Calculated properties

At the optB88-vdW level, HfMoS4 [R3m] shows a cell volume per atom of 20 Å³/atom.
At the DFT-LDA level, Sr₂Ta₂O₇ (strontium pyrotantalate) [C2/m, No. 12] shows a formation energy of -3.4 eV atom⁻¹.
At the r²SCAN+SOC level, CdPt₅P [P4/mmm, No. 123] shows a N(E) within ~0.2 eV of EF of 0.428 states/eV per atom.
According to r²SCAN+D3(BJ), Sb₄Se₃ [R-3m, No. 166] (+1% uniaxial strain along [1-100]) (remark: without LO-TO splitting) has a highest phonon wavenumber at q = 0 (without LO–TO splitting) of 198 1/cm.
At the BEEF-vdW level, SrCaAu₂Al₂ [P-3m1, No. 164] shows a formation energy of -0.6 eV atom⁻¹.
At the HSE06+D3(BJ) level, Hf₂SnS₃Se₃ [P3m1, No. 156] (-1.5% biaxial strain in the (0001) plane) shows a cell volume per atom of 22 Å³/atom.
According to r²SCAN0+SOC, Sr₂Ag₂AsPO₈ [Amm2, No. 38] has a cell volume per atom of 14 Å³/atom.
At the PET-MAD-S 1.6 (machine-learned potential) level, Cd₄S₂SeTe [I-4, No. 82] shows a formation energy of -0.7 eV atom⁻¹.
According to HSE06 hybrid DFT, SiS₂ (silicon disulfide) [Pnnm, No. 58] has a calculated smallest valence-to-conduction band gap at the same k-point of 1.835 eV.
According to r²SCAN+D3(BJ), Ga₅N₂As₃ [R3m, No. 160] has a cell volume per atom of 18 Å³/atom.
According to r2SCAN meta-GGA, ordered RuGa₀.₅Al₀.₅ [Fm-3m, No. 225] (on the lattice of Co2GaAl) has an average nearest-neighbor distance of 2.452 angstrom and an average nearest-neighbor distance at the 8-coordinate Ru site of 2.452 angstrom.
Experimentally, CaZrSi2O7 (C2) has a density of 3.62 g/cm³ (gittinsite, calculated from X-ray cell) and a = 6.852 Å (single crystal, single-crystal X-ray diffraction, on the paper's own axes). According to r2SCAN meta-GGA, CaZrSi2O7 [C2] has a density of 3.638 g/cm³, an average nearest-neighbor distance of 1.725 angstrom, a cell length a of 6.855 angstrom, a b-axis lattice constant of 8.678 angstrom, a unit-cell parameter c of 4.690 angstrom and an angle between the a and c axes of the conventional cell of 101.5 degrees.
At the evGW0@PBEsol level, CdY₂SiO₆ [R-3, No. 148] shows a calculated E_gap of 5.3 eV.
In experiments on unstrained CdSnO3 (ilmenite, R-3), the band gap is 3.07 eV. At the DD-r²SCANH level, ilmenite CdSnO3 [R-3] (-0.75% uniaxial strain along [11-20]) shows a calculated E_gap of 3.8 eV.
At the DFT (PBEsol) level, ZnY₃N [Pm-3m, No. 221] shows a Drude plasma energy ħω_p averaged over directions of 2.695 eV, a (ρλ)_avg over directions of 20.92 10⁻¹⁶ Ω m², a Poisson's ratio (Hill) of 0.215, an aggregate compressional wave velocity VP of 5.599 km/s, a transverse elastic wave velocity in the polycrystal of 3.373 km/s and a θD^el of 402.8 K.
According to HSEsol, SnSi₁₁ [P-4m2, No. 115] has a calculated E_gap of 0.8 eV.
According to r2SCAN meta-GGA, Sr₄PbTe₃Se₂ [Cm, No. 8] (remark: doubtful) has a me* of 0.20 m₀.
According to MACE-MPA-0 (machine-learned potential), Hf₂S (dihafnium sulfide) [P6₃/mmc, No. 194] (+2.4% biaxial strain in the (10-10) plane) (remark: without LO-TO splitting) has a highest phonon wavenumber at q = 0 (without LO–TO splitting) of 261 1/cm.
At the DFT (PBEsol) level, Sr₄OSe₃ [Pmmm, No. 47] shows a K0 of 51 GPa.
At the GLLB-SC level, SrMg₂PAs [P3m1, No. 156] shows a me* of 0.41 m₀.
At the DFT (PBEsol) level, Hf5Ga2C3 [R-3m] (at 4 GPa) shows a cell volume per atom of 15 Å³/atom.
Measurements on ZrS2 (P-3m1) find a thermal conductivity of 2.22 W/(m K). At the r²SCAN+D3(BJ) level, 1T-zirconium disulfide shows a softest optical mode frequency at q = 0 (negative if unstable) of 163.7 1/cm, an orientation-averaged phonon thermal conductivity at 300 K of 13.25 W/mK, a lattice thermal conductivity perpendicular to the c axis at 300 K of 18.02 W/mK and a κl,avg (300 K, no isotope scattering) of 13.47 W/mK.
At the optB86b-vdW level, Hf3Ir2Cu [P4/mmm] shows a cell volume per atom of 17 Å³/atom.
According to vdW-DF-cx, TaWAu₈ [Cmmm, No. 65] (remark: doubtful: it includes the strain energy of another functional's geometry) has a formation energy of 0.0 eV atom⁻¹.
Experiment gives unstrained GaP (F-43m) a volume of 20.24 Å³/atom (diffraction). At the MS1 level, wurtzite gallium phosphide [P6₃mc, No. 186] (-0.8% uniaxial strain along [11-20]) shows a cell volume per atom of 20 Å³/atom.
According to evGW0@r²SCAN, Ga₃AlAs₃Sb [R3m, No. 160] has a calculated E_gap of 1.1 eV.
At the SevenNet-0+D3(BJ) (machine-learned potential) level, Zn₂TiSnO₆ [R3, No. 146] (on the lattice of Zn2HfSnO6) shows a softest optical mode frequency at q = 0 (negative if unstable) of 83.11 1/cm.
At the r²SCAN+SOC level, RbMoF₆ [R-3, No. 148] shows a magnetic moment of 0.1 Bohr magnetons per atom.
At the r2SCAN meta-GGA level, V6WPt [I4/mmm] shows a cell volume per atom of 14 Å³/atom.
At the DFT (PBEsol) level, 2H-copper aluminum oxide [P6₃/mmc, No. 194] (-3% uniaxial strain along [1-100]) shows a strain-induced change in total energy of 8.539 meV per atom and a σ (uniaxial, tension positive) of -8.700 GPa.
At the PET-MAD-S 1.6 (machine-learned potential) level, MgIn₂Se₄ (magnesium indium selenide) [I-42m, No. 121] (+0.8% biaxial strain in the (110) plane) shows a softest optical mode frequency at q = 0 (negative if unstable) of 65.73 1/cm.
At the SCAN+rVV10 level, ZrMo2N3 [R32] (remark: doubtful: it includes the strain energy of another functional's geometry) shows a formation energy of -0.9 eV atom⁻¹.